Within r²SCAN, Ta3WN4 (No. 44) is found to have a formation energy of -1.1 eV atom⁻¹.

ZrSnS4 (No. 10) was studied in LDA (remark: doubtful: it includes the strain energy of another functional's geometry), where its formation energy equals -1.0 eV atom⁻¹.

AlIn3Sb4 (No. 215) was studied in MACE-MPA-0 (machine-learned potential), where its formation energy equals -0.1 eV atom⁻¹.

A two-dimensional crystal of Sc3Sb2AsSe3Te6 was studied in PET-MAD-S 1.6 (machine-learned potential), where its formation energy equals -0.8 eV atom⁻¹.

Within r2SCAN+rVV10, TaTi5C4Si2 (No. 156) (remark: doubtful: it includes the strain energy of another functional's geometry) is found to have a formation energy of -0.9 eV atom⁻¹.

Within PBEsol, berlinite (aluminum orthophosphate) (No. 152) is found to have a formation energy of -2.7 eV atom⁻¹. Measurements on AlPO4 (P3121) find a formation enthalpy of -1734 kJ/mol (298.15 K, HF solution calorimetry of Juza et al.).

Pd2Ni3 (No. 71) was studied in PET-OMat-S (machine-learned potential), where its formation energy equals 0.0 eV atom⁻¹.

Within WC, Pb2HfSnO6 (No. 38) (remark: doubtful: it includes the strain energy of another functional's geometry) is found to have a formation energy of -2.0 eV atom⁻¹.

In2Te2S (No. 8) was studied in PET-OMAD-S (machine-learned potential), where its formation energy equals -0.3 eV atom⁻¹.

Within PBE+D3(BJ), NaBiS2 (Fdd2) is found to have a formation energy of -0.9 eV atom⁻¹.

Within PBEsol, Y2Ga4ScAlN8 (No. 156) is found to have a formation energy of -1.0 eV atom⁻¹.

wurtzite boron monophosphide was studied in LDA, where its formation energy equals -0.4 eV atom⁻¹. Measurements on BP (cubic, F-43m) find a formation enthalpy of -29 kcal/mol (295 K, from violet phosphorus).

Within PBEsol, Co3Pt2Ni3 (P4mm) is found to have a formation energy of -0.1 eV atom⁻¹.

Within r²SCAN, silver aluminum disulfide (No. 156) (remark: doubtful: it includes the strain energy of another functional's geometry) is found to have a formation energy of -0.9 eV atom⁻¹.

Within PET-OMat-S (machine-learned potential), Hf2TiNb2C2N3 (No. 44) is found to have a formation energy of -1.2 eV atom⁻¹.

TaNb3P4 (No. 5) was studied in SCAN (remark: doubtful: it includes the strain energy of another functional's geometry), where its formation energy equals -1.0 eV atom⁻¹.

Within PBEsol, Ga4AlPAs4 (No. 44) is found to have a formation energy of -0.4 eV atom⁻¹.

Within MACE-MPA-0+D3(BJ) (machine-learned potential), rhombohedral bismuth iodide (No. 148) is found to have a formation energy of -0.8 eV atom⁻¹. In experiments on it, the formation enthalpy is -150.6 kJ/mol (298 K).

La2AlPt3 (No. 166) was studied in PBE (remark: doubtful: it includes the strain energy of another functional's geometry), where its formation energy equals -1.0 eV atom⁻¹.

Ag2As2S3Te2Se (Cm) was studied in LDA, where its formation energy equals 0.0 eV atom⁻¹.

Ba4Ge2Se4TeS3 (No. 6) was studied in r²SCAN, where its formation energy equals -1.6 eV atom⁻¹.

Ga4PNAs2 (No. 6) was studied in PBE, where its formation energy equals -0.2 eV atom⁻¹.

TaWTe4 (No. 8) was studied in r²SCAN (remark: doubtful: it includes the strain energy of another functional's geometry), where its formation energy equals -0.2 eV atom⁻¹.

BaSrZrPbO6 (P42/mmc) was studied in SCAN (remark: doubtful: it includes the strain energy of another functional's geometry), where its formation energy equals -2.8 eV atom⁻¹.

Zn4SnSiGe2N8 (No. 1) was studied in PET-OMat-S (machine-learned potential), where its formation energy equals -0.3 eV atom⁻¹.

MnCrAl2O4Cl4 (Fmm2) was studied in r2SCAN+rVV10, where its formation energy equals -2.3 eV atom⁻¹.

Co6NiPtSi8 (No. 146) was studied in PBE, where its formation energy equals -0.5 eV atom⁻¹.

GaAl3As3Sb (No. 8) was studied in PET-OMAD-S (machine-learned potential), where its formation energy equals -0.3 eV atom⁻¹.

Within LDA, SrAu2O4 (No. 88) (remark: doubtful: it includes the strain energy of another functional's geometry) is found to have a formation energy of -1.4 eV atom⁻¹.

A sheet of PdTa2S3Se3 was studied in AM05 (remark: doubtful: it includes the strain energy of another functional's geometry), where its formation energy equals -0.8 eV atom⁻¹.

MgCd4O5 (No. 8) was studied in PBEsol, where its formation energy equals -1.3 eV atom⁻¹.

Within LDA, CaHfNP (No. 160) (remark: doubtful: it includes the strain energy of another functional's geometry) is found to have a formation energy of -1.6 eV atom⁻¹.